Simulation summary

RhSn (P213) by PET-OMat-S (machine-learned potential) => volume 17.6 Å³/atom; vs experiment: volume = 16.90 Å³/atom (diffraction)
HfMoCN (P3m1) by PBEsol => volume 10.9 Å³/atom
AlIn3Sb4 (P-43m) by PBEsol => volume 33.2 Å³/atom
Sn$_3$Si$_7$C$_2$ (Cm, No. 8) by PET-OMat-S (machine-learned potential) => volume 18.7 Å³/atom
Sn3PbSeS3 (P4/mmm) by vdW-DF2 => volume 29.9 Å³/atom
Ca$_3$SiO (Pm$\bar{3}$m, No. 221) by MACE-MPA-0 (machine-learned potential) => volume 21.7 Å³/atom; vs experiment: Ca3SiO (Pnma): volume = 20.98 Å³/atom (diffraction)
Y$_4$S$_3$O$_3$ (Pnc2, No. 30) by PBEsol => volume 20.3 Å³/atom
ReO3-type scandium(III) fluoride by PET-MAD-S 1.6+D3(BJ) (machine-learned potential) => volume 16.3 Å³/atom; vs experiment: volume = 16.15 Å³/atom (300 K, diffraction)
keatite (SiO2) (P43212) by MACE-MPA-0 (machine-learned potential) => volume 14.5 Å³/atom; vs experiment: volume = 13.34 Å³/atom (diffraction)
AlWCN (P3m1, No. 156) by PBE => volume 12.0 Å³/atom
Ba2ZrTiO6 (Fm-3m) by PET-OMAD-S (machine-learned potential) => volume 13.5 Å³/atom
ScTaAl$_2$Si$_2$ (C2, No. 5) by PBE => volume 16.6 Å³/atom